Experimentally, MgSe (rock salt, Fm-3m) has a refractive index of 2.44 (at 589 nm). Experimentally, MgSe (rock-salt, Fm-3m) has an electronic permittivity of 5.95.
Q: What does PBE give for B3 magnesium selenide?
A: The orientationally averaged electronic relative permittivity εr,∞ is 4.646, the n_avg (long-wavelength limit, mean over directions) is 2.155 and the Δn (ne − no) is 0.000.

Q: What does GFN1-xTB (tight binding) give for NbTi3O8 in P2/m ((010) in-plane biaxial strain of -0.5%)?
A: The volume is 9.4 Å³/atom.

Task: estimate the PBE result for TiMoHf2 in Fm-3m (remark: doubtful).
Answer: lowest zone-center optical phonon frequency (negative if imaginary) 81.21 cm⁻¹

Q: What does PBE+D3 give for PbGeC2 in P-4m2 (-1% uniaxial strain parallel to [110])?
A: The calculated energy band gap is 1.11 eV.

Q: What does GW (G₀W₀@PBE) give for K2CaH2Cl2 in P4/mmm?
A: The calculated energy band gap is 6.56 eV.

Task: estimate the PBEsol result for WMo in R-3m (under 9 GPa pressure).
Answer: lattice constant a 2.936 Å, c 12.41 Å, crystal density 15.05 g cm⁻³, average nearest-neighbor distance ⟨dNN⟩ 2.674 Å, minimum distance from W to its nearest neighbors 2.674 Å and longest W–X distance (X = first-shell neighbor) 2.936 Å

Q: What does RPBE+D3 give for CdAsTe3 in C2/m (remark: doubtful)?
A: The density of states within about 0.2 eV of the Fermi energy is 0.182 states/eV per atom.

When ZrSiO4 (I41/amd) is measured, the volume is 10.86 Å³/atom (diffraction).
Q: What does PBEsol give for ZrSiO4 in C2/m?
A: The volume is 12.1 Å³/atom.

Task: estimate the r2SCAN result for BaFe2P2Br2 in C2/m (remark: doubtful: it includes the strain energy of another functional's geometry).
Answer: E_f -0.55 eV per atom

Task: estimate the MACE-MPA-0+D3(BJ) (machine-learned potential) result for Ga3ScO6 in R-3 (R-3 ordering, 50% unlike pairs).
Answer: E_f -2.47 eV per atom

Task: estimate the HSE06@PBE result for Zn4GeSiO8 in I-4 (+0.75% uniaxial strain along [001]).
Answer: calculated energy band gap 4.27 eV

In the lab, AlSb (F-43m) shows a smallest direct gap of 2.39 eV (zincblende, at zone centre, extrapolated to 0 K).
Q: What does PBEsol give for AlSb (aluminium antimonide) in F-43m?
A: The calculated minimum vertical band gap is 1.198 eV.

Task: estimate the PET-OMat-S (machine-learned potential) result for GdCo2SnGe in I4mm.
Answer: lowest zone-center optical phonon frequency (negative if imaginary) 93.45 cm⁻¹

Q: What does PBE give for MgV2O6 (magnesium metavanadate) in C2/m (under 2.5 GPa pressure)?
A: The volume is 12.9 Å³/atom.

Q: What does EAM (force field) give for Co4Ni3Cu in Pmmm (under 2 GPa pressure)?
A: The volume is 11.0 Å³/atom.

Q: What does PBEsol give for ScGa2AlN4 in Cmmm (cell parameters taken from ScIn2AlN4)?
A: The calculated energy band gap is 0.00 eV.